Computed values

When SrRuGe$_{3}$ (I4mm, No. 107) is calculated with GGA-PBEsol, the atomic volume is 19.9 A^3/atom.
When CrB4 (Immm) is calculated with AM05, the atomic volume is 7.2 A^3/atom. Measurements on it find a volume of 7.48 Å³/atom (293 K, diffraction).
We ran PET-OMat-S (machine-learned potential) on RuCo4Si5 (Cmmm) and found that its atomic volume is 11.2 A^3/atom.
We ran GGA-PBEsol on Sc$_{4}$RhGa$_{3}$ (P4/mmm, No. 123) and found that its atomic volume is 17.7 A^3/atom.
When Ta$_{3}$CuAu$_{2}$Zn$_{6}$ (Cmmm, No. 65) is calculated with r2SCAN+rVV10, the atomic volume is 15.0 A^3/atom.
When MgInSiN$_{3}$ (Cc, No. 9) is calculated with r²SCAN, the atomic volume is 12.1 A^3/atom.
When K$_{2}$GeI$_{4}$ (Fmmm, No. 69) is calculated with GGA-PBEsol (remark: doubtful: it relaxed to a cell whose proportions differ from the given one's by over 8%), the atomic volume is 41.8 A^3/atom.
We ran GGA-PBEsol on LuMnRuSi2 (I-4m2) and found that its atomic volume is 15.4 A^3/atom.
When Ti$_{3}$Ir$_{2}$NiSi$_{3}$ (P-62m, No. 189) is calculated with LDA, the atomic volume is 13.4 A^3/atom.
When InGaAlP$_{3}$ (Cmc2$_{1}$, No. 36) is calculated with SevenNet-l3i5 (machine-learned potential), the atomic volume is 22.6 A^3/atom.
When Te$_{2}$Se (R3m, No. 160) is calculated with r2SCAN+D4, the atomic volume is 31.1 A^3/atom.
When NbRhNi2 (P4/mmm) is calculated with MACE-MPA-0 (machine-learned potential), the atomic volume is 13.4 A^3/atom.